Simulation summary

Within DFT-PBE, CsSiI3 (No. 160) is found to have a formation energy of -0.7 eV per atom. BaMgIn3 intermetallic (No. 119) (pH: 7) was studied in a Pourbaix diagram (r2SCAN, with tabulated energies of ions and oxides), where its driving force to decompose in water at pH 7 and 1.23 V equals 5.04 eV per atom, its share of its atoms other than O and H that dissolve or leave as gas at pH 7 and 1.23 V equals 40 % and its volume of the solids with oxygen that it turns into at pH 7 and 1.23 V, over its own equals 1.3. Within DFT-HSE06, cristobalite-type boron arsenate (No. 82) is found to have a theoretical least direct gap of 7.28 eV. Within DD-r2SCANH with spin-orbit coupling, the silver gold oxide AgAuO2 (No. 14) is found to have an excess of the least direct gap over the band gap by DD-r2SCANH of 0.33 eV. Within DFT-r2SCAN, Pb2TeO5 (No. 15) is found to have a theoretical band gap of 2.7 eV. Within Boltzmann equation in r2SCAN, KAlGe (P-6m2) (temperature: 300, grain: 50) is found to have a mean lattice thermal conductivity at 300 K by the Boltzmann equation in r2SCAN of 5.65 W/(m K), a lattice thermal conductivity in its worst direction at 300 K by the Boltzmann equation in r2SCAN of 1.83 W/(m K), a ratio of the best direction's lattice thermal conductivity to the worst's at 300 K by the Boltzmann equation in r2SCAN of 4.12, a mean width of the phonons, as a share of their frequency, at 300 K by the Boltzmann equation in r2SCAN of 1.5 %, a share of the lattice thermal conductivity that is tunnelling between modes at 300 K by the Boltzmann equation in r2SCAN of 1 % and a lattice thermal conductivity in r2SCAN at 300 K in grains of 50 nm of 3.2 W/(m K). Sr2ZnSi3 (Imm2) was studied in isotropic Eliashberg theory in PBEsol, where its superconducting temperature by isotropic Eliashberg theory equals 0.9 K. the rubidium zinc oxide Rb6Zn2O5 (No. 12) was studied in r2SCAN+rVV10, where its density equals 4.26 g/cm³, its energy above competing phases equals 11 meV/atom and its cohesive energy equals 3.14 eV/atom.